Simulation summary

GdScS3 in Pnma (on the r2SCAN structure) was studied in B3LYP, where its calculated smallest valence-to-conduction band separation at the same k-point equals 3.24 eV. Measurements on it find a band gap of 2.1 eV (optical band gap).